Simulation summary

HgAlTeBr (P3m1) | GGA-PBEsol | calculated E$_g$ 2.2 eV
ZrHfCN (I-4m2) | r²SCAN+SOC | calculated E$_g$ 0.0 eV
Ag$_3$Sc$_2$Au$_2$Zn (P-4m2) | r²SCAN | calculated E$_g$ 0.0 eV
NaNbS$_2$ (P6$_3$/mmc) | GGA-PBEsol | calculated E$_g$ 0.6 eV
LiAlS$_2$O$_8$ (C2/m) | r²SCANh | calculated E$_g$ 7.6 eV
LiGaSeS (I2$_1$2$_1$2$_1$), +1.5% biaxial strain in the (001) plane, other dimensions held | HSEsol | calculated E$_g$ 3.6 eV
ordered CdSe$_{0.8}$Te$_{0.2}$ (I4/mmm) | r²SCAN | calculated E$_g$ 0.0 eV [observed: CdSe0.8Te0.2 (alloy, P63mc): band gap = 1.56 eV (film, optical absorption)]
KClF$_2$ (R-3m) | HSE06 | calculated E$_g$ 5.2 eV